Simulation summary

Compound, Space group, Case, experimental value, Theory, Result
ZnTe (zinc telluride), -, (110) surface plane, "ionisation energy = 5.76 eV ((110) face); ZnTe (zincblende, F-43m): electron affinity = 3.53 eV (300 K)", "G0W0 from r²SCAN, with the vacuum from r²SCAN", ionization energy (G0W0) 6.19 eV; electron affinity from one-shot GW 3.62 eV
ZrGe (zirconium monogermanide), No. 225, -, -, r2SCAN, average volume per atom 20.5 Å³ per atom
Ag2BeSnTe4, I-42m, (001) surface, -, r2SCAN, surface energy 0.29 J/m2
Bi3SbTe6, No. 11, (10-2) surface plane, -, r²SCAN+D4, surface energy 0.17 J/m2